DFT results

| formula | space group | method | result | experiment |
|---|---|---|---|---|
| ordered GaAs₀.₇₅P₀.₂₅ | P4̄3m, #215 | r2SCAN+rVV10 | average effective mass of the heavier carrier 0.37 m₀ | - |
| CsCl-type TlY | - | PBEsol, Reuss's bound at 300 K | BR (300 K, PBEsol) 58.8 GPa | - |
| TaSeF3 | Cmc21 | r2SCAN+rVV10 | E_form -2.60 eV/atom | - |
| NaAlWO5 | Cc | at 0 K, r2SCAN | largest linear electro-optic coefficient at constant strain 14.24 pm/V; largest n³r at constant strain 100.0 pm/V; best-direction ratio of clamped n³r to the dielectric constant along the field 6.69 pm/V | - |
| Sc2OsAl | Fm-3m | PET-OMAD, Reuss's bound at 300 K (on a structure that the potential relaxed and DFT didn't) | MLIP-predicted bulk modulus (Reuss average) at 300 K 122 GPa | - |
| In₂NiTb | Cmcm, #63 | PBEsol, quasi-harmonic to first order | mean linear thermal expansivity at 300 K calculated with the PBEsol functional 13.3 ppm/K; DFT-PBEsol average linear TEC in the range 300–1000 K 13.7 ppm/K; PBEsol Grüneisen parameter γ at 300 K 1.78; PBEsol thermal pressure coefficient at 300 K 3.60 MPa/K | - |
| Cd₂CSe₂Br₄ | P2/m, #10 | r2SCAN+rVV10 | theoretical density 4.40 g/cm^3; energy relative to competing phases 254 meV atom⁻¹; atomisation energy per atom 2.86 eV/atom | - |
| TaO2(ClO2) | Cc | r²SCAN | ε_inf 4.07 | - |
| KPCl6 | R-3 | LDA | TDDFT absorption depth at 30.4 nm 126.4 nm; TDDFT absorption depth at 58.4 nm 9.7 nm; reflectivity at 30.4 nm (TDDFT) 0.53 %; reflectivity at 58.4 nm (TDDFT) 9.1 %; ratio of the absorption depth at 30.4 nm to that at 58.4 nm 13.1 | - |
| BeHCO | P3m1, #156 | optB86b-vdW | net magnetic moment μ 0.00 μB/atom | - |
| Na3Li3Sc2F12 | Ia-3d | r²SCAN | theoretical density 2.78 g/cm^3; energy relative to competing phases -4 meV atom⁻¹; atomisation energy per atom 4.90 eV/atom | - |
| Ag₂SeI₆ | C2/m, #12 | r²SCAN | ε_inf 9.51 | - |
| Rh₇Zr₁₃ | P3m1, #156 | r²SCAN | theoretical density 7.85 g/cm^3; energy relative to competing phases 42 meV atom⁻¹; atomisation energy per atom 6.18 eV/atom; DOS at EF 1.00 per eV per atom | - |
| PdZrCl6 | C2/c | the Bethe-Salpeter equation (on r2SCAN's bands) | lowest singlet exciton binding energy from the Bethe–Salpeter equation 1.938 eV; ΔEST 752.8 meV | - |
| Cu₃PSe₄ | Pmn2₁, #31 | HSE | calculated VBM–CBM gap 1.10 eV | band gap 1.4 eV (powder, 295 K, diffuse reflectance) |
| YCa₅Li₁₅F₂₈ | P4mm, #99 | r²SCAN | E_form -3.58 eV/atom | - |